Calculated properties

Formula & Symmetry & System & lab value & Functional & Result \\
\hline
calcium lanthanum iron carbide Ca₃LaFe₄C₄ & I4mm, tetragonal & - & - & PET-OMat-S (machine-learned potential) & K0 58 GPa \\
Zr2HfN3 & Immm & on the lattice of Zr2NbN3 & - & r2SCAN & room-temperature resistivity 15 μΩ cm \\
Ag₂SbOF₅ & Imm2, orthorhombic & - & - & r2SCAN & average volume per atom 19 A^3/atom \\
ordered In₀.₇₅Al₀.₂₅N & P4̄3m, cubic & +2% biaxial strain in the (001) plane & - & r2SCAN & ρ 6.190 g/cc; nearest-neighbor distance averaged over all atoms 2.018 angstrom; smallest first-neighbour distance of aluminum 1.926 angstrom; longest Al bond length in the first coordination shell 1.926 angstrom; out-of-plane strain normal to (001) -2.597 % \\
intermetallic VW₂ & C2/m, monoclinic & - & - & r2SCAN & average volume per atom 15 A^3/atom \\
intermetallic LaCu₄In & F4̄3m, cubic & - & - & PBEsol & K0 107 GPa \\
alpha-cristobalite germanium dioxide & - & +2% biaxial strain in the (110) plane & unstrained GeO2 (P42/mnm): static permittivity 14.5 (single crystal, in the basal plane, infrared reflectance) & r2SCAN & static dielectric constant ε0 5 \\
magnesium zinc oxide MgZn₂O₃ & P3m1, trigonal & +3% biaxial strain in the (0001) plane & - & PBEsol & average volume per atom 12 A^3/atom \\
YOs & P63/mmc & - & - & LDA & lowest optical phonon frequency at Γ (imaginary shown as negative) 94.10 1/cm \\
cadmium manganese telluride Cd₂Mn₅Te₇ & R3m, rhombohedral & on the lattice of Cd2Zn5Te7 & - & PBEsol & electronic DOS in a window of about ±0.4 eV centered on the Fermi energy 0.526 states/eV per atom; spin polarization near the Fermi level -58.16 %; max. atomic spin moment ms 4.300 μ_B \\
calcium phosphide Ca₂P & R3̄m, rhombohedral & - & - & vdW-DF2 & average volume per atom 36 A^3/atom \\
intermetallic IrPtAl₄ & C2/m, monoclinic & - & - & r2SCAN & room-temperature resistivity 40 μΩ cm \\
zirconium nitride Zr₃N₂ & R3̄m, rhombohedral & -2.4% uniaxial strain along [1-100] & - & PET-MAD-S 1.6 (machine-learned potential) & strain energy Es 1.994 meV atom⁻¹; σ (uniaxial, tension positive) -3.597 GPa \\
Sr2FeO3 & Immm & - & - & PBEsol & average volume per atom 14 A^3/atom \\
hafnium tantalum niobium carbide HfTaNbC₃ & Imm2, orthorhombic & - & - & PBEsol & K0 305 GPa \\
Ag₂HfBr₅Cl & Cm, monoclinic & - & - & r2SCAN+D3(BJ) & highest phonon frequency at q = 0 for the cell used in the calculation 281.2 1/cm; E_mix (ref. Ag₂HfCl₆ and Ag₂HfBr₆, both P3̄1m) -0.477 meV atom⁻¹ \\
Ba4Mg4Cu3Ag & I4mm & - & - & PBEsol & K0 20 GPa \\
intermetallic NbCu₃ & I4/mmm, tetragonal & on the lattice of NbAl3 & - & OFR2 & computed band gap Eg 0.0 eV \\
Zn2SnGeO6 & R3 & - & - & DD-r2SCANH+SOC & computed Eg (direct) 5.042 eV \\
TiMoGe₂Si₂ & F222, orthorhombic & - & - & HSE06 & electronic DOS in a window of about ±0.4 eV centered on the Fermi energy 0.242 states/eV per atom; highest phonon frequency at q = 0 for the cell used in the calculation 411.8 1/cm \\
ordered InP₀.₆Sb₀.₄ & I4̄m2, tetragonal & - & - & r2SCAN & average volume per atom 29 A^3/atom \\
Ca₄BiTe₂I & I4/mmm, tetragonal & - & - & vdW-DF-cx & average volume per atom 32 A^3/atom \\
scandium gallium aluminum nitride ScGa₃Al₄N₈ & P3m1, trigonal & - & - & PET-MAD-S 1.6 (machine-learned potential) & Hill-averaged shear modulus GH 94.97 GPa; E_Hill 244.1 GPa; C11 347.8 GPa; C12 123.0 GPa; C13 100.6 GPa; C33 360.7 GPa \\
vanadium molybdenum tantalum sulfide VMo₂TaS₈ & Pmm2, orthorhombic & +3% shear strain between [010] and [100] & - & rVV10 & electronic DOS in a window of about ±0.4 eV centered on the Fermi energy 0.546 states/eV per atom; strain energy Es 0.474 meV atom⁻¹; τ 0.246 GPa \\